Calculated properties

MgAl [Imma] was studied in MS2, where its DOS within ~0.4 eV of EF equals 0.402 states/eV per atom.

Within PBEsol, YInSnMoS8 [I-4m2] (under an applied pressure of 4.5 GPa) (remark: doubtful) is found to have a DOS within ~0.4 eV of EF of 0.153 states/eV per atom.

Within LDA, Sc3B5N8 [P3m1] (same cell size and shape as Al3B5N8) is found to have a DOS within ~0.4 eV of EF of 0.268 states/eV per atom.

WMo2N3 [Cmc21] (at 2.5 GPa) was studied in r²SCAN, where its DOS within ~0.4 eV of EF equals 0.444 states/eV per atom.

NbW2MoS8 [Pmm2] was studied in r2SCAN+rVV10, where its DOS within ~0.4 eV of EF equals 0.215 states/eV per atom.

δ3-MoN was studied in r2SCAN+D3(BJ)+SOC, where its DOS within ~0.4 eV of EF equals 0.371 states/eV per atom.

Within PBE, gray antimony (Sb) (remark: doubtful) is found to have a DOS within ~0.4 eV of EF of 0.175 states/eV per atom.

Within r²SCAN, cementite (Fe3C) is found to have a DOS within ~0.4 eV of EF of 0.585 states/eV per atom, a spin polarization P close to the Fermi level of -40.36 % and a max. atomic spin moment ms of 2.525 Bohr magnetons.

Within optB88-vdW, AlB2As3 [P-6m2] (under an applied pressure of 8 GPa) is found to have a DOS within ~0.4 eV of EF of 0.262 states/eV per atom.

Within PBE+D3(BJ), HgAgBrI [P3m1] (on the lattice of AuAgBrI) (remark: doubtful) is found to have a DOS within ~0.4 eV of EF of 0.493 states/eV per atom.

Sn2CGe [Cm] was studied in PBE, where its DOS within ~0.4 eV of EF equals 0.136 states/eV per atom.

Ru5NiGe3Si3 [Imm2] was studied in PBEsol+SOC, where its DOS within ~0.4 eV of EF equals 0.433 states/eV per atom.

Within r²SCAN, Si6Ge3CSn2 [Cm] is found to have a DOS within ~0.4 eV of EF of 0.093 states/eV per atom.

Within LDA, Ga2NP [Cm] is found to have a DOS within ~0.4 eV of EF of 0.020 states/eV per atom.

CsSb2Se6 [Fd-3m] was studied in PBE, where its DOS within ~0.4 eV of EF equals 0.547 states/eV per atom.

Within LDA, Li8VO6 [R-3] (at 2.5 GPa) is found to have a DOS within ~0.4 eV of EF of 0.263 states/eV per atom, a spin polarization P close to the Fermi level of 98.33 % and a max. atomic spin moment ms of 0.940 Bohr magnetons.

Ge6Si5C [P3m1] was studied in PBE, where its DOS within ~0.4 eV of EF equals 0.076 states/eV per atom.

Zr6CN5 [C2/m] was studied in optB88-vdW, where its DOS within ~0.4 eV of EF equals 0.283 states/eV per atom.

Ta2InSnS4 [P-6m2] (+1.5% uniaxial deformation along [0001]) was studied in PBEsol, where its DOS within ~0.4 eV of EF equals 0.355 states/eV per atom, its strain energy equals 2.084 meV atom⁻¹ and its uniaxial stress (+ tensile, − compressive) equals 2.148 GPa.

Within GFN1-xTB (tight binding), Si3CGe2 [Cm] (biaxial ε∥ = -1%, (010) plane) is found to have a DOS within ~0.4 eV of EF of 0.135 states/eV per atom, a strain energy of 2.358 meV atom⁻¹ and a mean in-plane stress (negative in compression) of -2.050 GPa.

Within PBEsol, CoAl2 [Fddd] is found to have a DOS within ~0.4 eV of EF of 0.631 states/eV per atom.

Within RPBE, Co5Zn8 [I-43m] is found to have a DOS within ~0.4 eV of EF of 0.876 states/eV per atom, a spin polarization P close to the Fermi level of -50.84 % and a max. atomic spin moment ms of 1.393 Bohr magnetons.

Within AM05, TiW3Al2C2 [P-6m2] is found to have a DOS within ~0.4 eV of EF of 0.537 states/eV per atom.

Within PBEsol, HfVN2 [P4/mmm] (ferromagnetic) is found to have a DOS within ~0.4 eV of EF of 0.689 states/eV per atom and a spin polarization P close to the Fermi level of 32.26 %.

Within PBE, ZrTi6N7 [R-3m] is found to have a DOS within ~0.4 eV of EF of 0.421 states/eV per atom.

Within PBE, Co4N [Pm-3m] (ferromagnetic) is found to have a DOS within ~0.4 eV of EF of 1.177 states/eV per atom, a spin polarization P close to the Fermi level of -70.17 % and a max. atomic spin moment ms of 1.916 Bohr magnetons. Measurements on Co4N (Pm-3m) find an ordered moment of 1.75 μB (film, for Co, 17 K, polarised neutron reflectivity at 0.5 T).

Within PBE, HfZr3Se8 [C2/m] is found to have a DOS within ~0.4 eV of EF of 0.336 states/eV per atom.

WSiC2 [Pm] (+1.5% uniaxial deformation along [010]) was studied in PBE, where its DOS within ~0.4 eV of EF equals 0.353 states/eV per atom, its strain energy equals 2.172 meV atom⁻¹ and its uniaxial stress (+ tensile, − compressive) equals 4.117 GPa.

Within PBEsol, pyrite-type OsSe2 (biaxial ε∥ = -1.2%, (001) plane) is found to have a DOS within ~0.4 eV of EF of 0.080 states/eV per atom, a strain energy of 7.056 meV atom⁻¹ and a mean in-plane stress (negative in compression) of -5.455 GPa.

PdAu [P4/nmm] was studied in PBEsol (remark: doubtful: the average over energy may be far from the value at the Fermi level itself, and can even change the other way), where its DOS within ~0.4 eV of EF equals 0.777 states/eV per atom.

W2MoN3 [R3] ((0001) biaxial strain, ε∥ = +1.6%, ε⊥ = 0) was studied in PBEsol, where its DOS within ~0.4 eV of EF equals 0.691 states/eV per atom, its strain energy equals 9.390 meV atom⁻¹ and its mean in-plane stress (negative in compression) equals 8.718 GPa.

Zn2Ge3Cu3O8 [P4mm] was studied in rev-vdW-DF2 (remark: doubtful), where its DOS within ~0.4 eV of EF equals 0.280 states/eV per atom and its spin polarization P close to the Fermi level equals -2.73 %.